At the PBEsol level, KAlSTe (Pmm2) (at 3 GPa) shows an average volume per atom of 29.1 A^3/atom.
According to PET-OMAD-S (machine-learned potential), SrSnZr2O6 (P4/mmm, no. 123) (at 4 GPa) has an average volume per atom of 13.7 A^3/atom.
At the PBEsol level, W2PtSi3 (Cm, no. 8) shows an average volume per atom of 14.1 A^3/atom.
At the SevenNet-l3i5 (machine-learned potential) level, B1 ZnTe shows an average volume per atom of 24.0 A^3/atom. Experimentally, ZnTe (F-43m) has a volume of 28.08 Å³/atom (diffraction).
According to PBE, InAlAsSb (R3m, no. 160) ((0001) plane strained biaxially by -2.4%) has an average volume per atom of 28.8 A^3/atom.
According to PBEsol, SrC2N2O2 (C2/c, no. 15) has an average volume per atom of 14.3 A^3/atom.
At the EAM (force field) level, Ti3Fe5 (Im-3m) shows an average volume per atom of 13.3 A^3/atom.
At the PBE+D3 level, B1 NaF shows an average volume per atom of 12.4 A^3/atom. Measurements on it find a volume of 12.44 Å³/atom (303 K, diffraction).
At the MACE-MPA-0 (machine-learned potential) level, Zn2SnSiO6 (R3, no. 146) ((0001) plane strained biaxially by +1.2%) shows an average volume per atom of 10.8 A^3/atom.
At the r2SCAN level, Zr2Nb3N5 (R-3m, no. 166) shows an average volume per atom of 11.2 A^3/atom.
At the rev-vdW-DF2 level, NiWS3Se (P3m1) (at 3 GPa) shows an average volume per atom of 16.8 A^3/atom.
At the r2SCAN level, ScTlS2 (P63/mmc) (-2% biaxial strain in the (10-10) plane) shows an average volume per atom of 22.6 A^3/atom.